1. Rh3Ni in P-6m2: PBEsol (remark: not the ground state; doubtful; without LO-TO splitting) top optical phonon 272 cm-1
2. ScSnTe in P4/nmm, external pressure of 4 GPa: HSE06 (remark: without LO-TO splitting) top optical phonon 219 cm-1
3. Cs2TaNbO6 in Imm2: PBEsol (remark: doubtful: it relaxed to a cell whose proportions differ from the given one's by over 8%; without LO-TO splitting) top optical phonon 886 cm-1
4. CsBiSeTe in R3m: PET-MAD-S 1.6 (machine-learned potential) (remark: without LO-TO splitting) top optical phonon 138 cm-1
5. Cd2Pb2AsP2Sb in C2: r2SCAN (remark: without LO-TO splitting) top optical phonon 280 cm-1
6. RbMgSbI6 in P312, external pressure of 6 GPa: r2SCAN (remark: without LO-TO splitting) top optical phonon 262 cm-1
7. HfNi2Si3 in P-4m2: HSE06 (remark: without LO-TO splitting) top optical phonon 376 cm-1
8. CuAuZnSiSe4 in I-4: PBEsol (remark: without LO-TO splitting) top optical phonon 368 cm-1
9. ZrSe2Br2 in C2/m, -2.4% biaxial strain in the (001) plane: rVV10 (remark: without LO-TO splitting) top optical phonon 299 cm-1
10. ordered Hg0.75Zn0.25Se in Amm2, external pressure of 2 GPa: PET-OMat-S (machine-learned potential) (remark: without LO-TO splitting) top optical phonon 190 cm-1
11. Ru3PtAl4 in Pmmm: MACE-MPA-0 (machine-learned potential) (remark: without LO-TO splitting) top optical phonon 333 cm-1
12. CaAuAs in P-6m2: HSE06 (remark: without LO-TO splitting) top optical phonon 180 cm-1
13. Cs2CaCd2Te4 in C2/m: r²SCAN+D3(BJ)-ATM (remark: without LO-TO splitting) top optical phonon 193 cm-1
14. ordered Mg0.2Cd0.8Te in I-4m2, -1% (001) biaxial strain: r2SCAN (remark: without LO-TO splitting) top optical phonon 273 cm-1
15. HfPtSi in F-43m, external pressure of 7.5 GPa: PBEsol (remark: without LO-TO splitting) top optical phonon 285 cm-1
16. ScHfO in P4/nmm: HSE06 (remark: without LO-TO splitting) top optical phonon 425 cm-1
17. TiRh5 in Cmmm, -1% [001] uniaxial strain: PBEsol (remark: without LO-TO splitting) top optical phonon 261 cm-1
18. TiSe in P63/mmc, -0.5% [0001] uniaxial strain: LDA (remark: without LO-TO splitting) top optical phonon 281 cm-1
19. Na4H4TeS3 in Cm: MACE-MPA-0+D3(BJ) (machine-learned potential) (remark: without LO-TO splitting) top optical phonon 4107 cm-1
20. ZnWF6 in P312: PBEsol (remark: doubtful: a missing or small moment may come from starting with too little spin, or none; without LO-TO splitting) top optical phonon 595 cm-1
21. K2SrZn2S4 in C2/m: r2SCAN (remark: without LO-TO splitting) top optical phonon 327 cm-1
22. ordered Sn0.5Ge0.5O2 in I-4m2: r2SCAN (remark: without LO-TO splitting) top optical phonon 818 cm-1
23. ε-InSe in P-6m2, external pressure of 6 GPa: rev-vdW-DF2 (remark: without LO-TO splitting) top optical phonon 245 cm-1; vs expt.: InSe (P-6m2) at ambient pressure: highest zone-centre phonon 226 cm⁻¹ (Raman scattering)
24. BaLuTe2 in P4/mmm: PBEsol (remark: without LO-TO splitting) top optical phonon 176 cm-1
25. Au2SnSb in R-3m, -0.75% (11-20) biaxial strain: r2SCAN (remark: without LO-TO splitting) top optical phonon 123 cm-1
26. CdI2-type HfSe2, sheared by +3% between the [1-100] and [0001] axes: HSE06+D3 (remark: without LO-TO splitting) top optical phonon 228 cm-1
27. FeV in Pm-3m, -1% biaxial strain in the (001) plane: PBEsol (remark: without LO-TO splitting) top optical phonon 216 cm-1
28. Ga5N4As in Imm2, at the lattice parameters of Al5N4As: r2SCAN (remark: without LO-TO splitting) top optical phonon 713 cm-1
29. CdAgCl3 in P-31m: r2SCAN (remark: without LO-TO splitting) top optical phonon 250 cm-1
30. KBrF6 in R-3, at the lattice parameters of KClF6: r2SCAN (remark: without LO-TO splitting) top optical phonon 567 cm-1; vs expt.: unstrained KBrF6 (R-3): highest zone-centre phonon 566 cm⁻¹ (powder, Raman spectroscopy at room temperature)
31. CdBe3S3Se in Pmm2, +3% [100] uniaxial strain: r2SCAN (remark: without LO-TO splitting) top optical phonon 599 cm-1
32. CdSiBr6 in R-3: PBEsol (remark: without LO-TO splitting) top optical phonon 306 cm-1